Simulation summary

According to PBEsol, BaAl₂HfO₆ [R32] has a calculated smallest direct gap of 3.287 eV.
According to PBE, Sr₂HfSnO₆ [P4/mmm] has a calculated smallest direct gap of 3.153 eV.
According to GW (G0W0 from PBE), CdF₂ [P4₂/mnm] has a calculated smallest direct gap of 5.534 eV. In experiments on CdF2 (Fm-3m), the smallest direct gap is 8.7 eV.
At the r2SCAN level, In₄AlAs₅ [R3m] shows a calculated smallest direct gap of 0.456 eV.
According to r²SCANh, AgScF₄ [P4/mmm] (16 GPa) has a calculated smallest direct gap of 3.697 eV.
According to HSE06, a nanosheet of InGaSSe has a calculated smallest direct gap of 2.214 eV.
According to PBE+SOC, rock-salt TlBr [Fm3̄m] has a calculated smallest direct gap of 2.085 eV. Experimentally, TlBr (Pm-3m) has a smallest direct gap of 3.02 eV.
According to PBE, NaLiPb₂Cl₆ [P4/mmm] (3 GPa) has a calculated smallest direct gap of 1.929 eV.
According to GLLB-SC, Li₂S [P4₂/mnm] has a calculated smallest direct gap of 5.492 eV.
According to WC, Sc₆InN₇ [Immm] has a calculated smallest direct gap of 0.404 eV.
At the HSE06 level, Mo₂SeTe₃ [P3m1] shows a calculated smallest direct gap of 1.316 eV.
At the GW (G0W0 from PBE) level, rutile SnO2 [P42/mnm] shows a calculated smallest direct gap of 2.467 eV. In the lab, it shows a band gap of 3.6 eV (bulk).